Calculated properties

Sr2ZrSnO6 in P4/mcc by MACE-MPA-0 (machine-learned potential) -> mean atomic volume 14 Å^3/atom
HCdSeCl in P6_3mc by PET-OMat-S (machine-learned potential) -> mean atomic volume 25 Å^3/atom
B2 AuZn by DFT (PBEsol) -> mean atomic volume 15 Å^3/atom [experimental value: volume 15.58 Å³/atom (diffraction)]
CdPbTe2 in P3m1 by DFT (PBE) -> mean atomic volume 42 Å^3/atom
GaAl3As4 in Pm by DFT (PBEsol) -> mean atomic volume 23 Å^3/atom
Mg2SSe in Cm by r2SCAN meta-GGA -> mean atomic volume 24 Å^3/atom
Co2PtSi6 in Immm, (100) in-plane biaxial strain of -2.25% by DFT (PBEsol) -> mean atomic volume 13 Å^3/atom
zincblende gallium phosphide in F-43m by DFT (PBE) -> mean atomic volume 21 Å^3/atom [experimental value: volume 20.24 Å³/atom (diffraction)]